Crystal  Symmetry  Theory  Volume [Å³ per atom]  expt.
Pd3InBiSe2  R-3m  DFT-r2SCAN  20.6  -
alpha-GeSe  Pnma  vdW-DF-cx  23.0  volume 22.91 Å³/atom (diffraction)
trigonal AgBiP$_{2}$S$_{6}$  P312, No. 149  DFT-HSE06  27.2  AgBiP2S6 (P-1): volume 21.67 Å³/atom (293 K, diffraction)
KMo3O9  C2/m  r2SCAN+U  11.9  -
trigonal ZrV$_{2}$O$_{6}$Br$_{2}$  P$\bar{3}$m1, No. 164  DFT-r2SCAN  18.8  -
rhombohedral AuSb$_{8}$Te  R$\bar{3}$m, No. 166  DFT-r2SCAN  28.4  -
tetragonal SrInN  P4/nmm, No. 129  r2SCAN+rVV10  20.5  -
CaMgIn6  Fm-3m  DFT-PBEsol  24.4  -
CaI2·H2O  Imm2  r2SCAN+rVV10  21.5  -
monoclinic K$_{2}$Sn$_{3}$S$_{6}$  C2/m, No. 12  r2SCAN+rVV10  26.3  -
tetragonal YbCo$_{2}$Si$_{2}$  I4/mmm, No. 139  DFT-r2SCAN  14.3  -
monoclinic Sr$_{3}$TeO$_{6}$  P2$_{1}$/c, No. 14  DFT-r2SCAN  14.4  Sr3TeO6 (P-1): volume 14.36 Å³/atom (296 K, diffraction)